Computed values

Crystal & Symmetry & measured & Method & Average volume per atom [Å^3/atom] \\
\hline
SmBO3 & Pnma & SmBO3 (P1): volume = 11.80 Å³/atom (diffraction) & r²SCAN & 11.3 \\
monoclinic Ti12O25 & C2/m, monoclinic & - & r²SCAN & 11.6 \\
rhombohedral Ce2Os3Si & R-3m, rhombohedral & - & r²SCAN & 17.6 \\
rhombohedral YScZn2P2O2 & R3m, rhombohedral & - & HSE & 15.6 \\
rhombohedral Be3ScN3 & R-3, rhombohedral & - & r²SCAN & 8.3 \\
monoclinic Al2Ge3O9 & P2/m, monoclinic & - & HSE & 9.5 \\
hexagonal NaCa6GdF16 & P-6m2, hexagonal & - & PBE0 & 12.7 \\
tetragonal Ca3Pd4Pb13 & P42/mmc, tetragonal & - & r²SCAN & 27.0 \\